Simulation summary

BrH4N phase IV, (110) face, 8.4 Å thick layer; DFT (r2SCAN); IP: 5.79 eV
ordered In0.5Ga0.5P [Pmn21, no. 31], (100) face, 8.0 Å thick layer; PBEsol+D3(BJ); CBM depth below vacuum: 3.96 eV
Ni2GaSb [Pmn21], (100) surface, 5.5 Å film; DFT (PBEsol); E_vac − EF: 4.75 eV
InTe [Fm-3m]; DFT (r2SCAN); mean atomic volume: 30.2 Å^3/atom [measured: volume 29.22 Å³/atom (diffraction)]
Na3As-type Na3Sb, (0001) face, 14.3 Å thick layer; DFT (r2SCAN); surface formation energy: 0.30 J/m2
InAlPAs [Pmm2]; DFT (PBEsol); lattice parameter a: 4.065 Å; lattice parameter b: 4.091 Å; unit cell dimension c: 5.771 Å; mass per unit volume: 4.287 g/cm³; mean distance to the closest neighbouring atom: 2.450 Å; average bond length from Al to its 4 closest atoms: 2.429 Å
chalcopyrite CuAlS2 [I-42d], (110) surface, 9.4 Å film; hybrid DFT (HSE06); IP: 6.44 eV
Fe5CoPt2Ni2 [Pmm2], Cu substituting for Fe (next to 4 Co, 4 Fe and 4 Pt), 10% Cu; DFT (PBEsol) (remark: doubtful); density of states N(E) averaged over approximately EF ± 0.4 eV: 0.878 states/eV per atom; spin polarisation in the vicinity of the Fermi level: -42.50 %; cell spin magnetic moment: 31.28 Bohr magnetons
InN, (11-20) face, 3.5 Å thick layer; DFT (PBEsol); theoretical band gap: 1.09 eV [measured: bulk InN (P63mc): band gap 0.7 eV (photoluminescence)]
GeO7Sc2Si [Cm, no. 8]; SevenNet-l3i5 (machine-learned potential); mean atomic volume: 12.3 Å^3/atom
CLi [Immm, no. 71], B dopant on a C site, -1.5% biaxial strain in the (100) plane, 1/16 doping; DFT (PBE); substitutional energy: 2.60 eV
ordered Sn0.5Si1.5GeC [P3m1, no. 156], neutral vacancy on the Ge sublattice (site 1 of 2), periodic cell with 32 atoms; GFN1-xTB (tight binding); density of states N(E) averaged over approximately EF ± 0.4 eV: 0.207 states/eV per atom
L10 GaMn [P4/mmm, no. 123], (110) face, 9.4 Å thick layer; DFT (LDA); mean distance to the closest neighbouring atom: 2.531 Å; separation of the film's two opposite outermost atomic planes: 7.751 Å; minimum distance between any two atoms: 2.490 Å
Nb2CoCuSn2 [P3m1], (11-20) surface, 6.5 Å film; DFT (r2SCAN); E_vac − EF: 4.49 eV
Al2As2InSb [Imm2, no. 44], (010) face, 4.2 Å thick layer; PET-OMat-S+D3(BJ) (machine-learned potential); surface formation energy: 0.66 J/m2
Heusler AlNbRu2, neutral Ru on the Al site, periodic cell with 32 atoms; DFT (PBE); average outward displacement of the defect's nearest neighbors: 0.037 Å; max. displacement of host atoms: 0.037 Å
ordered Zr0.5Ti0.5O2 [P2/c, no. 13], neutral vacancy on the Ti sublattice, 36-atom host supercell, chemical potentials taken from the elemental phases; DFT (PBE) (remark: doubtful: it includes the strain energy of another functional's geometry); energy of formation: 15.43 eV
TiO2(B) [C2/m], (100) surface, 17.6 Å film; DFT (PBE); surface formation energy: 0.73 J/m2 [measured: TiO2 (rutile, P42/mnm): mean surface energy 2.2 J/m² (surface enthalpy)]
Ge2MgO4Sn [Amm2, no. 38]; rVV10; electron effective mass: 0.54 m_e
YPbPS [P4/mmm], neutral S interstitial, 32-atom cell; DFT (PBEsol); density of states N(E) averaged over approximately EF ± 0.4 eV: 0.084 states/eV per atom
α-GeSe [Pnma, no. 62], isolated sheet, 1 monolayer; hybrid DFT (HSE06); IP: 4.79 eV [measured: GeSe (orthorhombic (GeS-type, Pnma)): ionisation energy 5.47 eV (photoemission)]
bcc Fe, (110) face, 22.0 Å thick layer; DFT (PBEsol); density of states N(E) averaged over approximately EF ± 0.2 eV: 1.041 states/eV per atom; spin polarisation in the vicinity of the Fermi level: 26.95 %; largest on-site spin moment: 2.589 Bohr magnetons
BrKO4 [I41/a, no. 88]; DFT (PBEsol) (remark: doubtful); minimum distance between any two atoms: 1.654 Å
Al6NP5 [P31m, no. 157], neutral vacancy on the P sublattice (site 1 of 2), 36-atom host supercell, chemical potentials taken from the elemental phases; DFT (r2SCAN) (remark: doubtful); energy of formation: 4.16 eV
wolframite-type O4ScTa [P2/c, no. 13], (001) face, 10.1 Å thick layer; DFT (PBEsol); theoretical band gap: 3.29 eV
MgZn3S3Se [Cm], (010) surface, 9.7 Å film; DFT (PBEsol); IP: 6.08 eV
SSe2Zn3 [P3m1, no. 156]; HSE06@PBE; theoretical lowest direct bandgap: 2.271 eV
Cr2Si6W [C222, no. 21]; HSE03; theoretical band gap: 0.99 eV
AsMg3P [Pmm2, no. 25], neutral vacancy on the As sublattice, periodic cell with 30 atoms; PBE+D3 (remark: doubtful: a missing or small moment may come from starting with too little spin, or none); cell spin magnetic moment: 0.000 Bohr magnetons; largest on-site spin moment: 0.000 Bohr magnetons
LaO3Y [P21/m, no. 11], (010) face, 7.5 Å thick layer; WC; IP: 4.09 eV
FeNi2 [Pmmm]; DFT (LDA); density of states N(E) averaged over approximately EF ± 0.2 eV: 1.048 states/eV per atom; spin polarisation in the vicinity of the Fermi level: -61.56 %; largest on-site spin moment: 2.599 Bohr magnetons
ZrSSe [P63mc]; rev-vdW-DF2 (remark: doubtful); density of states N(E) averaged over approximately EF ± 0.4 eV: 0.262 states/eV per atom